Calculated properties

Experiment gives Al2Pt (anti-CaF2 type, Fm-3m) at ambient pressure a = 5.912 Å (powder XRD with LaB6 standard). According to RPBE, Al2Pt in Fm-3m (fluorite-type structure, at a hydrostatic pressure of 8 GPa) has a lattice constant a of 5.865 Å.

According to r2SCAN molecular dynamics, the recoil ejection of O from the surface of initially bare cubic TaN(100), then modified (added O: 2.6 per nm²) (9.244 eV O recoil perpendicular to and away from the surface, outermost site, 1 O–Ta surface bond, cell area 0.77 nm², 0 K, one run) has a magnetisation integrated within the O's atomic spheres at t = 5.46 fs of 0.00 μ_B, a magnetisation integrated within the O's atomic spheres at t = 12.84 fs of 0.96 μ_B, a magnetisation integrated within the O's atomic spheres at t = 23.18 fs of 1.20 μ_B, a magnetisation integrated within the O's atomic spheres at t = 34.46 fs of 1.31 μ_B and a magnetisation integrated within the O's atomic spheres at t = 50.81 fs of 1.37 μ_B.

According to HSE06-D3//r2SCAN+rVV10, SiMe2(NMe2)2 adsorbed on 4H-SiC(0001), with one H on each top Si atom (coverage 1.02 per nm², intact) (remark: not checked against measurements) has an adsorption energy (negative if bound) of -0.54 eV.

At the r2SCAN ΔSCF level, the O atom (of those within 4 Å) whose 1s level changes most at interstitial H (charge -1) in amorphous In-Zn-O with In:Zn = 1:5 (remark: not checked against measurements; a learned potential made the glass; some sites aren't minima in HSE06; some sites include a lasting rearrangement of the glass; most sites probably have a lower form) shows an O 1s ΔBE spread (1σ over 24 sites) of 0.37 eV.

According to r2SCAN ΔSCF on HSE06 geometries, a Si atom (bonded to 1 H at 1.47 Å, 1 O at 1.65 Å and 2 Si at 2.28 to 2.31 Å; bonded to the added O; 1.2 Å into the Si from the interface) at interstitial O (charge 0; 0.1 Å into the Si from the interface) in a stack of SiO2/Si(001) under 1.5% biaxial compressive strain (remark: atoms' shifts narrowly missed their lab check; one small model of the interface; the frozen core made Si's shifts 12% too large in test molecules) has a Si 2p chemical shift relative to the same atom in the absence of the defect of 0.91 eV.

According to r2SCAN+rVV10, rocksalt-structured Al0.75Sc0.25N with 2.08% of its cation sites taken by Zn and 2.08% by Zr (fully relaxed, single Al34Sc12ZrZnN48 SQS) (remark: this method missed its lab check) has an E − Ewz of 165.5 meV per formula unit.

At the RPBE//rev-vdW-DF2 level, NH2* + O* → NH* + OH* on Mo/Si-terminated tetragonal MoSi2(110) shows an activation energy Ea (reference: reactants adsorbed separately) of 1.08 eV.

At the ωB97M-V/SMD//B3LYP-D4 level, the breaking of the Ga-P bond in a cluster model of GaP, Ga(OH)2(H2O)-PH2, on reaction with HF in the aqueous phase (direct reaction in 1 M etchant without forming an adduct, 3 extra explicit solvent waters) (remark: this method missed its lab check; the change with temperature is unreliable; the metal has fewer neighbors than in many solids, so may react far more easily than its film; the metal may hold too few waters; ωB97M-V's barriers on metals are below measured ones) shows an activation free energy at 80 °C (largest rise from the reactants or any earlier minimum, on or off the pathway) of 75.3 kJ/mol and a log10 k (Eyring, per bond, k in s⁻¹, 80 °C, 1 M etchant) of 1.7.